Task: estimate the r²SCAN result for a (110) film of Nb3Au2 (about 10 Å thick, with Ta for the outermost Nb).
Answer: N(E) within ~0.2 eV of EF 0.658 states/eV per atom

Q: What does HSE give for tetragonal Rh2LaSbAs [P4/nmm, tetragonal]?
A: The N(E) within ~0.2 eV of EF is 0.404 states/eV per atom.

Q: What does HSE03 give for the (11-20) surface of ScZrSnC [P-6m2] (5.0 Å film)?
A: The N(E) within ~0.2 eV of EF is 0.561 states/eV per atom.

Q: What does mBEEF give for the (11-20) surface of NiCuAl3 [R3m] (8.3 Å film)?
A: The N(E) within ~0.2 eV of EF is 0.465 states/eV per atom.

Task: estimate the r²SCAN result for the (11-20) surface of rhombohedral Cu2Ag5 [R-3m, rhombohedral] (thickness t = 7.0 Å) (remark: doubtful).
Answer: N(E) within ~0.2 eV of EF 0.322 states/eV per atom

Task: estimate the HSEsol result for the (100) surface of orthorhombic Ru2LaGeN [Cmcm, orthorhombic] (thickness t = 7.9 Å).
Answer: N(E) within ~0.2 eV of EF 0.491 states/eV per atom

Q: What does r²SCAN give for a nanosheet of monoclinic SnWS2Te2 [Cm, monoclinic] (layer number N = 1)?
A: The N(E) within ~0.2 eV of EF is 0.368 states/eV per atom.

Task: estimate the HSE result for tetragonal Cu9Ag [P4/mmm, tetragonal].
Answer: N(E) within ~0.2 eV of EF 0.234 states/eV per atom

Measurements on NaNiO2 (monoclinic Jahn-Teller distorted layered structure, C2/m) find an ordered moment of 1 μB (powder, for Ni, neutron diffraction).
Task: estimate the DFT-LDA result for monoclinic sodium nickelate [P21/c, monoclinic].
Answer: N(E) within ~0.2 eV of EF 0.237 states/eV per atom, spin polarisation in the vicinity of the Fermi level 92.86 % and highest spin magnetic moment among all atomic sites 0.690 μ_B

Q: What does MS-PBEl give for a (010)-oriented slab of InPt5 (approximately 8 Å thick, {110} in cubic notation, with rhodium replacing the outermost platinum)?
A: The N(E) within ~0.2 eV of EF is 1.162 states/eV per atom, the spin polarisation in the vicinity of the Fermi level is 5.24 % and the highest spin magnetic moment among all atomic sites is 0.492 μ_B.

Q: What does r²SCAN give for trigonal MoWTa2C4 [P3m1, trigonal]?
A: The N(E) within ~0.2 eV of EF is 0.396 states/eV per atom.

Task: estimate the BEEF-vdW result for a (010)-oriented slab of CuP4 (thickness ≈ 7 Å, As substituted for the outermost P).
Answer: N(E) within ~0.2 eV of EF 0.390 states/eV per atom